[HSE] Zn2GeS4 [I-4]: ΔE_f = -0.70 eV atom⁻¹
[r2SCAN+rVV10] monoclinic K2TlCl3 [No. 12]: volume = 26.5 Å³/atom
[RPBE against the same mixture] cubic CaSn3 [No. 221], compare: mixture: RPBE energy relative to the mixture of competing phases = -12 meV per atom
[GGA-PBEsol] Sc4AgC2I [P-6m2]: intrinsic (phonon-limited) resistivity along the easy transport direction at 300 K = 43.76 uOhm cm, electrical resistivity anisotropy ratio (max/min) = 3.80, ρ_ph(77 K) from Ziman's resistivity formula = 6.40 uOhm cm, phonon-limited temperature coefficient of resistivity α (300 K) = 0.42 % per K, Drude transport lifetime τ_tr at T = 300 K = 15.5 fs, DFT-PBEsol intraband plasma frequency = 2.33 eV
[r²SCAN] orthorhombic TlSnSeCl [No. 59]: hole effective mass in the heaviest direction = 6.75 m_e, separation ΔE between the top valence band and the next lower band at the hole band edge = 0.82 eV, minimum energy separation to the next conduction band for states near the CBM = 0.33 eV, smallest energy separation to the next band among states near the valence band maximum = 0.54 eV, r2SCAN hole effective mass averaged in the layer plane = 0.15 m_e
[r²SCAN] orthorhombic RaPtO2 [No. 63]: calculated density = 9.10 g/cc, E_compound − E_competing phases = 38 meV per atom, cohesive energy of the solid = 4.90 eV atom⁻¹
[r2SCAN+rVV10] rhombohedral KSn3SbTe5 [No. 160]: calculated density = 5.75 g/cc, E_compound − E_competing phases = 6 meV per atom, cohesive energy of the solid = 3.08 eV atom⁻¹
[r²SCAN] cubic ScTa3C4 [No. 221]: rms Fermi velocity = 8.41 10⁵ m/s
[r²SCAN] Ba7Be2O6Te3 [R-3m]: volume = 27.9 Å³/atom
[r2SCAN+rVV10] rhombohedral Tl2PbMo2O8 [No. 166]: volume = 17.1 Å³/atom
[HSE] monoclinic Na2ZrS3 [No. 12]: calculated direct band gap = 2.85 eV
[r²SCAN] monoclinic RbNbWO6 [No. 9]: ΔE_f = -2.62 eV atom⁻¹
[r²SCAN] monoclinic CdSn9Sb2O24 [No. 3]: net magnetization = 0.00 Bohr magnetons per atom
[GGA-PBE] tetragonal Ti2Au2Cd5 [No. 139]: net magnetization = 0.00 Bohr magnetons per atom
[r²SCAN] CaYB8 [Pmmm]: volume = 10.7 Å³/atom
[r²SCAN] tetragonal Cs3AgO2 [No. 136]: calculated density = 5.12 g/cc, E_compound − E_competing phases = 16 meV per atom, cohesive energy of the solid = 2.79 eV atom⁻¹
[r²SCAN] YMgPS [P3m1]: calculated density = 3.13 g/cc, E_compound − E_competing phases = 91 meV per atom, cohesive energy of the solid = 4.73 eV atom⁻¹
[r²SCAN] tetragonal La3Th [No. 123]: net magnetization = 0.00 Bohr magnetons per atom
[r2SCAN+rVV10] SrCaSi [Pnma]: average electron effective mass = 0.27 m_e
[r2SCAN+rVV10] rhombohedral Ba2BiTaO6 [No. 148]: calculated band gap E_g = 2.86 eV; vs measured: Ba2BiTaO6 (R-3): band gap 3.2 eV (film, 40 nm, optical absorption)
[r²SCAN] hexagonal ErNb4C5 [No. 194] (remark: 4f moments left out): net magnetization = 0.00 Bohr magnetons per atom
[r²SCAN] double perovskite Ba2ScNbO6 [Fm-3m]: bulk modulus B_0 = 160 GPa
[r²SCAN] rhombohedral Sc4N3S [No. 166]: ΔE_f = -2.14 eV atom⁻¹
[r²SCAN] trigonal Ca2PdC3 [No. 164]: ΔE_f = -0.25 eV atom⁻¹
[r²SCAN] rhombohedral ScZrAl4 [No. 166]: calculated density = 3.81 g/cc, E_compound − E_competing phases = -5 meV per atom, cohesive energy of the solid = 4.59 eV atom⁻¹, density of states at the Fermi level = 0.32 per eV per atom
[optB86b-vdW] monoclinic GeBrCl [No. 7]: net magnetization = 0.00 Bohr magnetons per atom
[HSE] NiAs-type MnSe [P63/mmc]: volume = 20.2 Å³/atom; vs measured: MnSe (P63mc): volume 24.70 Å³/atom (diffraction)
[r²SCAN] orthorhombic TiNiSi: ΔE_f = -0.87 eV atom⁻¹
[HSE] rhombohedral NaAgAs2Te4 [No. 166]: calculated direct band gap = 0.72 eV
[HSE06+D3] monoclinic Na2Sn2S3 [No. 12]: net magnetization = 0.00 Bohr magnetons per atom
[r2SCAN+rVV10] trigonal Mg3Al6Pb2C5 [No. 164], wavelength: 633, thickness: 10: b* color value (+ yellow, − blue) = -6, C* (CIE L*C*h) = 13, flat-surface absorptance averaged over the solar spectrum = 47 %, visible light transmittance of a 10 nm thick film = 39 %, width of the spectral range with hyperbolic behavior = 0.67 eV
[time-dependent LDA] orthorhombic NbWCN [No. 25]: main EELS peak energy (TDDFT) = 26.8 eV